Calculated properties

crystal	space group	system	theory	remark	result	measured
LiCd$_{2}$InTe$_{4}$	I-42m	Sn substitutional on In (Sn$_{In}$), 1 of 4 replaced	DD-RSH-CAM	doubtful: the k-mesh, or the interpolation on it, may be too coarse	computed widest gap near the Fermi level 0.594 eV; net spin moment of the cell 1 μB; largest spin moment on one atom 0.157 μB	-
SnGe$_{2}$N$_{4}$	I-42d	neutral Sn-on-Ge antisite (Sn$_{Ge}$), supercell of 28 atoms	AM05	-	computed widest gap near the Fermi level 1.149 eV; computed gap between filled and empty levels 1.149 eV	-
GeSi$_{11}$	C222	Sb substitutional on Ge (Sb$_{Ge}$), 1 of 4 replaced	GFN1-xTB (tight binding)	-	computed widest gap near the Fermi level 0.350 eV; computed gap between filled and empty levels 0.000 eV	-
CdIn$_{7}$Se$_{8}$	P-6m2	short dopant–dopant distance	HISS	-	computed widest gap near the Fermi level 1.428 eV; computed gap between filled and empty levels 1.428 eV	-
S$_{4}$O$_{15}$I$_{2}$	P1	Se substitutional on I (Se$_{I}$) (site 1 of 2), 16.7% Se-doped	HSE06+D3(BJ)	doubtful	computed widest gap near the Fermi level 2.163 eV	-
CdGa5Al5O16	Cm	neutral O vacancy (site 1 of 12), 27-atom cell	LDA	-	computed widest gap near the Fermi level 1.571 eV; computed gap between filled and empty levels 1.571 eV	-
InGa$_{3}$Al$_{4}$P$_{8}$	P1	Pb substitutional on Ga (Pb$_{Ga}$) (site 2 of 3), 1 of 6 replaced	HSE06	-	computed widest gap near the Fermi level 1.168 eV; computed gap between filled and empty levels 0.000 eV	-
lithium tetracyanoborate	P-43m	Ge substitutional on B (Ge$_{B}$), 1 of 4 replaced	DD-r2SCANH	doubtful: the run may have ended in a false, metastable or unconverged electronic or spin state	computed widest gap near the Fermi level 7.942 eV; computed gap between filled and empty levels 0.000 eV	-
K2NiF4-type dicalcium silicate	-	Se substitutional on O (Se$_{O}$) (next to 2 Si), 2.78% Se-doped	r2SCAN	-	computed widest gap near the Fermi level 4.205 eV; computed gap between filled and empty levels 4.205 eV	-
KBa2BiO	P4/mmm	-	r2SCAN	-	computed widest gap near the Fermi level 0.544 eV; computed gap between filled and empty levels 0.544 eV	-
CuGaBr4	I-4	-	HSE06	-	computed widest gap near the Fermi level 3.500 eV; computed gap between filled and empty levels 3.500 eV	-
HfSn2Se6	P-3m1	neutral Se-on-Sn antisite, 36-atom cell	HISS	-	computed widest gap near the Fermi level 1.423 eV; computed gap between filled and empty levels 1.423 eV	-
ScSeS	P-1	-	PBEsol	-	computed widest gap near the Fermi level 0.631 eV; computed gap between filled and empty levels 0.631 eV	-
hafnium triselenide	-	2D sheet	HSE06	-	computed widest gap near the Fermi level 1.252 eV; computed gap between filled and empty levels 1.252 eV	-
aluminum sulfide	R-3	Si substitutional on Al (Si$_{Al}$) (site 2 of 3), 1 of 16 replaced	HSE06	-	computed widest gap near the Fermi level 1.898 eV; computed gap between filled and empty levels 0.458 eV; net spin moment of the cell 1 μB; largest spin moment on one atom 0.266 μB	undoped Al2S3 (wurtzite): band gap = 4.1 eV (298 K)
Ba$_{3}$Ti$_{2}$SnO$_{9}$	Cmm2	neutral Sn-on-Ti antisite (Sn$_{Ti}$), supercell of 30 atoms	HSE06	-	computed widest gap near the Fermi level 4.439 eV; computed gap between filled and empty levels 4.439 eV	-
boron nitride	P-6m2	Au substitutional on B (Au$_{B}$) (site 1 of 2), 12.5% Au-doped	HSE06	-	computed widest gap near the Fermi level 1.757 eV; computed gap between filled and empty levels 0.000 eV	undoped BN (P-6m2): optical gap = 6.04 eV (deep-UV cryogenic micro-photoluminescence of the exciton)
Ba$_{2}$ZnTe$_{2}$F$_{2}$	P-4m2	Ca substitutional on Zn (Ca$_{Zn}$), 1 of 4 replaced	HSE06	-	computed widest gap near the Fermi level 2.507 eV; computed gap between filled and empty levels 2.507 eV	-
barium manganese niobate	P-3m1	neutral O monovacancy (V$_{O}$) (next to 2 Nb), supercell of 30 atoms	sX-LDA	doubtful: the moment doesn't fit the electron count, so bands are partly filled on this k-mesh	computed widest gap near the Fermi level 1.971 eV; computed gap between filled and empty levels 0.000 eV; net spin moment of the cell 8.5 μB; largest spin moment on one atom 4.663 μB	-
Ga$_{5}$BAs$_{6}$	P1	S substitutional on As (S$_{As}$) (site 5 of 6), 1 of 24 replaced	PBEsol	-	computed widest gap near the Fermi level 0.343 eV; computed gap between filled and empty levels 0.000 eV	-
InAl$_{3}$P$_{3}$As	Pmm2	-	HSE06	-	computed widest gap near the Fermi level 2.053 eV; computed gap between filled and empty levels 2.053 eV	-
ZrTi$_{2}$O$_{6}$	C2	neutral Zr self-interstitial (Zr$_{i}$), supercell of 36 atoms	evGW@r2SCAN	-	computed widest gap near the Fermi level 3.608 eV; computed gap between filled and empty levels 2.169 eV	-
HfZrSnSe6	-	Pt substituting for Zr in a sheet, 1 in 4	HISS	-	computed widest gap near the Fermi level 1.275 eV; computed gap between filled and empty levels 1.275 eV	-
Y$_{2}$Sc$_{4}$InN$_{7}$	C2/m	neutral Y monovacancy (V$_{Y}$), supercell of 42 atoms	r2SCAN+rVV10	-	computed widest gap near the Fermi level 1.403 eV; computed gap between filled and empty levels 0.000 eV	-